With DFT-PBEsol, we obtain for tetragonal Mg$_{4}$RuCu$_{3}$ (P4/mmm) a theoretical band gap E$_{g}$ of 0.00 eV.
With sX-LDA, we obtain for PtSn2Ta2S10 (P-3m1) a theoretical band gap E$_{g}$ of 0.00 eV.
Calculations on dimorphite (tetraarsenic trisulfide) (Pnma) (-1% (001) biaxial strain) with DFT (LDA) (remark: doubtful: the cell may not be fully relaxed) yield a theoretical band gap E$_{g}$ of 1.99 eV.
Calculations on triclinic Sc$_{4}$CSeS$_{2}$ (P$\bar{1}$) (+2.4% (001) biaxial strain) with DFT-r2SCAN yield a theoretical band gap E$_{g}$ of 0.00 eV.
With HISS+SOC, we obtain for monoclinic C$_{5}$H$_{8}$Te$_{3}$ (C2/c) (under 2 GPa pressure) a theoretical band gap E$_{g}$ of 1.35 eV.
With DFT-PBEsol, we obtain for rhombohedral Ag$_{4}$Sn (R$\bar{3}$m) a theoretical band gap E$_{g}$ of 0.00 eV.
Calculations on Ni (Fm-3m) (+1.5% uniaxial strain along [111]) with r2SCAN+SOC yield a theoretical band gap E$_{g}$ of 0.00 eV. When unstrained Ni (Fm-3m) is measured, the band gap is 0 eV (a metal, no gap).
With DFT-HSE06, we obtain for wolframite InTaO4 (P2/c) (-2% biaxial strain in the (010) plane) a theoretical band gap E$_{g}$ of 5.39 eV.
With DFT-HSE06, we obtain for tetragonal AgLiZnGeTe$_{4}$ (I$\bar{4}$) a theoretical band gap E$_{g}$ of 0.85 eV.
With GLLB-SC, we obtain for monoclinic Zn$_{4}$Sn$_{3}$SiP$_{8}$ (C2) (+1.2% (001) biaxial strain) a theoretical band gap E$_{g}$ of 1.86 eV.
With rVV10, we obtain for Hf2ReS3Se3 (Cm) (-0.5% biaxial strain in the (001) plane) a theoretical band gap E$_{g}$ of 0.00 eV.
With HSE12s, we obtain for Ag2HgGeS4 (Pmn21) (on the lattice of Ag2HgGeSe4) a theoretical band gap E$_{g}$ of 1.29 eV.
Calculations on tetragonal CsRbF$_{4}$ (P4/mmm) with DFT-HSE06 yield a theoretical band gap E$_{g}$ of 0.00 eV.
With HISS, we obtain for orthorhombic Ta$_{6}$W$_{5}$Co (Immm) a theoretical band gap E$_{g}$ of 0.00 eV.
With HSE06+D3(BJ), we obtain for trigonal HfSn$_{2}$S$_{2}$Se$_{4}$ (P3m1) a theoretical band gap E$_{g}$ of 1.28 eV.
Calculations on Pd2AgS4 (P2/m) with DFT-HSE06 yield a theoretical band gap E$_{g}$ of 0.65 eV.